Simulation summary

When a (100)-oriented TaTi<sub>3</sub>C<sub>4</sub> surface (Pm-3m) (sites: 1) is calculated with RPA, on RPBE's structures, the E<sub>ads</sub>(H) from the RPA is -0.24 eV. When Ga<sub>9</sub>CuCo<sub>4</sub>Ge<sub>2</sub> (P2) is calculated with rev-vdW-DF2, the formation energy per atom is -0.18 eV per atom. We ran r2SCAN on Li<sub>2</sub>SbAs (I-4) and found that its formation energy per atom is -0.45 eV per atom. We ran the study of a defect (r²SCAN+rVV10, against HSE06's band edges) on C<sub>N</sub> in w-BN (P6<sub>3</sub>mc) and found that its energy of formation of the defect with the Fermi energy at the gap centre, in the growth limit that favours it is 0.22 eV. We ran r2SCAN on Pd<sub>8</sub>Y<sub>2</sub>Si<sub>3</sub>As<sub>2</sub> (Cmce) and found that its net magnetic moment μ is 0.00 μB/atom. When Cu<sub>2</sub>NiHf (Pmmn) is calculated with r2SCAN, the bulk modulus B<sub>0</sub> is 165 GPa. When Zr3Ir4Si4 (Immm) is calculated with LDA, the crystallographic density D<sub>x</sub> is 11.39 g/cm3, the energy above the lowest-energy combination of other phases is 47 meV/atom and the DOS at the Fermi level is 0.49 per eV per atom. When Al<sub>2</sub>BeGeAs<sub>4</sub> (I-4) is calculated with r²SCAN+rVV10, the V/N is 21.2 Å³ per atom. We ran r2SCAN on BiScSn6O16 (C2/m) and found that its shear elastic modulus is 89 GPa and its elastic modulus (E) is 232 GPa. When a (112)-oriented α-WB surface (I4<sub>1</sub>/amd) is calculated with RPBE, the adsorption energy of atomic nitrogen at the GGA-RPBE level is -0.52 eV. We ran r2SCAN on AgV<sub>5</sub> (P4/nmm) and found that its net magnetic moment μ is 0.00 μB/atom. When SnS2 (Imma) is calculated with r²SCAN+rVV10, the formation energy per atom is -0.34 eV per atom. Measurements on SnS2 (P-3m1) find a formation enthalpy of -150 kJ/mol (298 K, thermochemical tables).